First-principles data

According to r²SCAN+D3(BJ), CO2 (Pa-3) (at 6 GPa) has an average volume per atom of 10.9 Å³/atom. In experiments on CO2 (Pa-3) at ambient pressure, the volume is 14.82 Å³/atom (150 K, diffraction).